First-principles data

lithium chromium vanadium oxide LiCrVO3 (#12) by PBE+U => largest atomic magnetic moment 2.45 Bohr magnetons, magnetization 0.61 T, energy gain of the FM state over the most stable alternative spin configuration -148 meV per magnetic atom
Ti4Fe3Rh (Im-3m) by r2SCAN meta-GGA => largest atomic magnetic moment 1.64 Bohr magnetons, magnetization 0.12 T, magnitude of the spin polarisation P at the Fermi energy 20 %
lanthanum nickel bromide La8Ni4Br7 (#12) by r2SCAN meta-GGA (remark: the magnetic order is undecided) => largest atomic magnetic moment 0.24 Bohr magnetons, magnetization 0.00 T, magnitude of the spin polarisation P at the Fermi energy 0.0 %, energy gain of the FM state over the most stable alternative spin configuration -4 meV per magnetic atom
potassium molybdenum fluoride KMoF6 (#132) by GGA-PBE => largest atomic magnetic moment 0.51 Bohr magnetons, magnetization 0.00 T, energy gain of the FM state over the most stable alternative spin configuration -1 meV per magnetic atom
uranium tungsten carbide U2WC3 (#194) by r2SCAN meta-GGA => largest atomic magnetic moment 1.02 Bohr magnetons, magnetization 0.00 T, magnitude of the spin polarisation P at the Fermi energy 0.0 %, energy gain of the FM state over the most stable alternative spin configuration -45 meV per magnetic atom
Na2MnTeO6 (P-31c) by r2SCAN meta-GGA => largest atomic magnetic moment 2.49 Bohr magnetons, magnetization 0.00 T, energy gain of the FM state over the most stable alternative spin configuration -3 meV per magnetic atom
chromium arsenate (#113) by r2SCAN+U => largest atomic magnetic moment 2.38 Bohr magnetons, magnetization 0.00 T, energy gain of the FM state over the most stable alternative spin configuration -19.5 meV per magnetic atom
RbCrClF2 (#63) by r2SCAN+U => largest atomic magnetic moment 3.09 Bohr magnetons, magnetization 0.00 T, energy gain of the FM state over the most stable alternative spin configuration -42 meV per magnetic atom
Sr-Ir-Zn compound Sr2Ir3Zn (#194) by r2SCAN meta-GGA (remark: the magnetic order is undecided) => largest atomic magnetic moment 0.37 Bohr magnetons, magnetization 0.11 T, magnitude of the spin polarisation P at the Fermi energy 53 %, energy gain of the FM state over the most stable alternative spin configuration 0.8 meV per magnetic atom
rubidium iron fluoride RbFe2F6 (#62) by r2SCAN meta-GGA => largest atomic magnetic moment 3.78 Bohr magnetons, magnetization 0.01 T, magnitude of the spin polarisation P at the Fermi energy 20 %, energy gain of the FM state over the most stable alternative spin configuration -42 meV per magnetic atom
KLaScOsO6 (P1) by r2SCAN meta-GGA => largest atomic magnetic moment 1.29 Bohr magnetons, magnetization 0.00 T, energy gain of the FM state over the most stable alternative spin configuration -71 meV per magnetic atom
strontium manganese nitride SrMnN2 (#122) by r2SCAN meta-GGA => largest atomic magnetic moment 2.50 Bohr magnetons, magnetization 0.62 T, magnitude of the spin polarisation P at the Fermi energy 100 %, energy gain of the FM state over the most stable alternative spin configuration 9.8 meV per magnetic atom
silver cobalt fluoride AgCoF8 (#12) by r2SCAN+U => largest atomic magnetic moment 2.22 Bohr magnetons, magnetization 0.18 T, energy gain of the FM state over the most stable alternative spin configuration 0.0 meV per magnetic atom
cobalt hafnium fluoride CoHfF6 (#166) by r2SCAN+U => largest atomic magnetic moment 2.66 Bohr magnetons, magnetization 0.00 T, energy gain of the FM state over the most stable alternative spin configuration -1 meV per magnetic atom
MnSe2O5 (#60) by r2SCAN+U => largest atomic magnetic moment 4.27 Bohr magnetons, magnetization 0.00 T, energy gain of the FM state over the most stable alternative spin configuration -3 meV per magnetic atom
Hf-Co-Cu-Al compound HfCoCuAl (#156) by r2SCAN meta-GGA => largest atomic magnetic moment 1.30 Bohr magnetons, magnetization 0.21 T, magnitude of the spin polarisation P at the Fermi energy 37 %, energy gain of the FM state over the most stable alternative spin configuration 7 meV per magnetic atom
iron(II) sulfide (#44) by r2SCAN+rVV10 => largest atomic magnetic moment 3.17 Bohr magnetons, magnetization 0.00 T, magnitude of the spin polarisation P at the Fermi energy 0.0 %, energy gain of the FM state over the most stable alternative spin configuration -159.3 meV per magnetic atom [observed: FeS (hexagonal): ordered moment = 4 μB (for Fe, neutron diffraction)]
barium rhodium fluoride BaRhF7 (#2) by r2SCAN meta-GGA (remark: the magnetic order is undecided) => largest atomic magnetic moment 0.98 Bohr magnetons, magnetization 0.00 T, energy gain of the FM state over the most stable alternative spin configuration -1 meV per magnetic atom
Ti-Fe-Ni compound Ti2FeNi (#123) by r2SCAN meta-GGA => largest atomic magnetic moment 1.63 Bohr magnetons, magnetization 0.10 T, magnitude of the spin polarisation P at the Fermi energy 10 %, energy gain of the FM state over the most stable alternative spin configuration 4 meV per magnetic atom
Cs5CrS4 (P42/nmc) by GGA-PBE => largest atomic magnetic moment 2.43 Bohr magnetons, magnetization 0.00 T, energy gain of the FM state over the most stable alternative spin configuration -1 meV per magnetic atom
Mn-Fe-Ga compound Mn2FeGa (#63) by r2SCAN meta-GGA (remark: the magnetic order is undecided) => largest atomic magnetic moment 3.35 Bohr magnetons, magnetization 1.97 T, magnitude of the spin polarisation P at the Fermi energy 47 %, energy gain of the FM state over the most stable alternative spin configuration 2 meV per magnetic atom [observed: Mn2FeGa (tetragonal Heusler (D0_22-type), I4/mmm): saturation moment per atom = 0.1775 μB (5 K, magnetometry)]
manganese molybdenum oxide MnMo2O7 (#176) by r2SCAN+U => largest atomic magnetic moment 4.19 Bohr magnetons, magnetization 0.00 T, energy gain of the FM state over the most stable alternative spin configuration -3 meV per magnetic atom
gadolinium diiodide (#13) by r2SCAN+rVV10 => largest atomic magnetic moment 7.29 Bohr magnetons, magnetization 0.00 T, magnitude of the spin polarisation P at the Fermi energy 0.0 %, energy gain of the FM state over the most stable alternative spin configuration -6 meV per magnetic atom [observed: GdI2 (P63/mmc): saturation moment per atom = 2.443 μB (powder, magnetisation)]
Heusler Rh2MnPb by r2SCAN+rVV10 => largest atomic magnetic moment 4.05 Bohr magnetons, magnetization 0.92 T, magnitude of the spin polarisation P at the Fermi energy 57 %, energy gain of the FM state over the most stable alternative spin configuration 109 meV per magnetic atom [observed: saturation moment per atom = 1.03 μB (L2_1)]
Gd3N2Br3 (#11) by r2SCAN+rVV10 => largest atomic magnetic moment 6.88 Bohr magnetons, magnetization 0.00 T, energy gain of the FM state over the most stable alternative spin configuration -2 meV per magnetic atom
iron ruthenium fluoride FeRuF6 (#148) by r2SCAN+rVV10 => largest atomic magnetic moment 3.89 Bohr magnetons, magnetization 0.00 T
lithium iron scandium oxide Li2FeScO4 (#74) by r2SCAN+U => largest atomic magnetic moment 4.00 Bohr magnetons, magnetization 0.00 T, energy gain of the FM state over the most stable alternative spin configuration -6 meV per magnetic atom
CoCl2·2H2O (#12) by r2SCAN+rVV10 => largest atomic magnetic moment 2.51 Bohr magnetons, magnetization 0.00 T, energy gain of the FM state over the most stable alternative spin configuration -3 meV per magnetic atom [observed: ordered moment = 3.3 μB (single crystal, for Co, neutron diffraction), saturation moment per atom = 0.3333 μB (in a saturating field, 4 K, magnetization)]
potassium osmium tantalum oxide K2OsTaO6 (#123) by r2SCAN meta-GGA => largest atomic magnetic moment 1.02 Bohr magnetons, magnetization 0.00 T, energy gain of the FM state over the most stable alternative spin configuration -232 meV per magnetic atom
strontium manganese uranium oxide SrMn2UO6 (#225) by r2SCAN+U => largest atomic magnetic moment 4.85 Bohr magnetons, magnetization 0.00 T, energy gain of the FM state over the most stable alternative spin configuration -2 meV per magnetic atom
cobalt orthosilicate (#122) by r2SCAN meta-GGA => largest atomic magnetic moment 2.44 Bohr magnetons, magnetization 0.00 T, energy gain of the FM state over the most stable alternative spin configuration -17.5 meV per magnetic atom [observed: Co2SiO4 (Pnma): ordered moment = 3.35 μB (single crystal, for Co, Co2 site (4c), neutron diffraction)]
rubidium iron chloride Rb2FeCl4 (#139) by r2SCAN+U+rVV10 => largest atomic magnetic moment 3.59 Bohr magnetons, magnetization 0.00 T, energy gain of the FM state over the most stable alternative spin configuration -43 meV per magnetic atom